Co4Al3Sn (P4/mmm, no. 123) by DFT-PBEsol → lowest optical phonon at the zone centre (negative if imaginary) 92.60 cm⁻¹
CoIr3Sb4S4 (R3) by DFT-PBEsol → lowest optical phonon at the zone centre (negative if imaginary) 103.8 cm⁻¹
NaCaLuH6 (P-6, no. 174) by DFT-PBEsol → lowest optical phonon at the zone centre (negative if imaginary) 46.60 cm⁻¹
Mg4IrCu (I422, no. 97), at 2.5 gigapascals by HISS → lowest optical phonon at the zone centre (negative if imaginary) 108.6 cm⁻¹
BaCu2Al (R-3m, no. 166), uniaxially strained by +2.25% along [0001] by DFT-r2SCAN → lowest optical phonon at the zone centre (negative if imaginary) 51.33 cm⁻¹
ordered Ga0.25Al0.75Sb (R3m, no. 160) by PET-MAD-S 1.6 (machine-learned potential) → lowest optical phonon at the zone centre (negative if imaginary) 37.59 cm⁻¹
SrSn2 (P-3m1, no. 164) by SG4 → lowest optical phonon at the zone centre (negative if imaginary) 106.4 cm⁻¹
Cd3Zn2Te5 (I-4m2) by Stillinger-Weber (force field) → lowest optical phonon at the zone centre (negative if imaginary) 37.10 cm⁻¹
ZrRhPdAg (Pmmm, no. 47) by DFT-PBEsol → lowest optical phonon at the zone centre (negative if imaginary) 130.3 cm⁻¹
Pd3Zn (Pm-3m, no. 221), biaxially strained by +0.75% in the (001) plane by DFT-PBEsol → lowest optical phonon at the zone centre (negative if imaginary) 135.6 cm⁻¹
Au8OF6 (R-3) by DFT-r2SCAN → lowest optical phonon at the zone centre (negative if imaginary) -80.91 cm⁻¹
Sc2Pb (P6_3/mmc, no. 194), lattice parameters set to Sc2Sn values by DFT-HSE06 → lowest optical phonon at the zone centre (negative if imaginary) -27.14 cm⁻¹
ordered Cd0.25Hg0.5Zn0.25Te (P-4m2, no. 115), biaxially strained by -2% in the (110) plane by DFT-HSE06 → lowest optical phonon at the zone centre (negative if imaginary) 24.72 cm⁻¹
ordered Mg0.4Zn0.6Te (I-4m2, no. 119) by MACE-MPA-0 (machine-learned potential) → lowest optical phonon at the zone centre (negative if imaginary) 33.73 cm⁻¹
CdHg2ZnS4 (Cm), -0.5% uniaxial strain along [100] by PET-OMat-S (machine-learned potential) → lowest optical phonon at the zone centre (negative if imaginary) 24.01 cm⁻¹
SrLi2GeS2Se2 (C2, no. 5), biaxially strained by -1% in the (001) plane by DFT-r2SCAN → lowest optical phonon at the zone centre (negative if imaginary) 86.60 cm⁻¹, mean electronic relative permittivity 4.941, long-wavelength refractive index (mean over directions) 2.223
MgMn3SeSTe2 (Pm, no. 6), lattice parameters set to MgCd3SeSTe2 values by MACE-MPA-0 (machine-learned potential) → lowest optical phonon at the zone centre (negative if imaginary) 48.22 cm⁻¹
Ga2AlNP2 (P3m1, no. 156), biaxially strained by +1% in the (0001) plane by DFT-r2SCAN → lowest optical phonon at the zone centre (negative if imaginary) 76.52 cm⁻¹
Sc2PBi (P6_3/mmc, no. 194), at 2 gigapascals by MACE-MPA-0 (machine-learned potential) → lowest optical phonon at the zone centre (negative if imaginary) 57.13 cm⁻¹
CdZn3Se3Te (Pmm2) by DFT-r2SCAN → lowest optical phonon at the zone centre (negative if imaginary) 45.42 cm⁻¹
zinc-blende indium(III) phosphide, biaxially strained by +2% in the (110) plane by CHGNet 0.3.0 (machine-learned potential) → lowest optical phonon at the zone centre (negative if imaginary) 176.1 cm⁻¹
Rb4H4TeSSe2 (Cm, no. 8) by PET-OMat-S+D3(BJ) (machine-learned potential) → lowest optical phonon at the zone centre (negative if imaginary) 21.66 cm⁻¹
NiPd5 (Cmmm, no. 65) by PET-OMat-S (machine-learned potential) → lowest optical phonon at the zone centre (negative if imaginary) 117.2 cm⁻¹
Co4PdPt3 (I4/mmm, no. 139) by PET-OMat-S (machine-learned potential) → lowest optical phonon at the zone centre (negative if imaginary) 11.32 cm⁻¹
AgCuAl6 (Cmmm) by DFT-PBEsol → lowest optical phonon at the zone centre (negative if imaginary) 82.06 cm⁻¹, electron-phonon coupling constant λ 0.370, electrons' mean free path at 300 K 16.71 nm
Cs2Na2OIBr (I4mm, no. 107) by DFT-PBEsol → lowest optical phonon at the zone centre (negative if imaginary) 33.31 cm⁻¹, mean electronic relative permittivity 3.333, long-wavelength refractive index (mean over directions) 1.826, birefringence (extraordinary less ordinary index) 0.107
V3Cr2W7 (Immm), +1.2% biaxial strain in the (100) plane by DFT-PBEsol → lowest optical phonon at the zone centre (negative if imaginary) 119.3 cm⁻¹
Co4Ni (Immm, no. 71), biaxially strained by -1.2% in the (100) plane by PET-OMat-S (machine-learned potential) → lowest optical phonon at the zone centre (negative if imaginary) 120.7 cm⁻¹
CrVO4-type gallium orthophosphate by DFT-PBEsol → lowest optical phonon at the zone centre (negative if imaginary) 110.3 cm⁻¹, mean electronic relative permittivity 3.340, long-wavelength refractive index (mean over directions) 1.827; vs lab value: GaPO4 (P3121): electronic permittivity 2.57 (optical); GaPO4 (quartz type, P3121): refractive index 1.603 (at 589 nm)
wurtzite beryllia (P6_3mc, no. 186) by DFT-PBEsol → lowest optical phonon at the zone centre (negative if imaginary) 323.7 cm⁻¹, mean electronic relative permittivity 3.124, long-wavelength refractive index (mean over directions) 1.767, birefringence (extraordinary less ordinary index) 0.019; vs lab value: electronic permittivity 2.95 (square of refractive index), refractive index 1.71 (average index), size of the birefringence 0.015 (bromellite, at 589 nm)
SrCu2In2 (I4/mmm, no. 139) by DFT-PBEsol → lowest optical phonon at the zone centre (negative if imaginary) 88.47 cm⁻¹
FePb2 (P4_2/mnm, no. 136) by DFT-HSE06 (remark: not the ground state) → lowest optical phonon at the zone centre (negative if imaginary) -126.9 cm⁻¹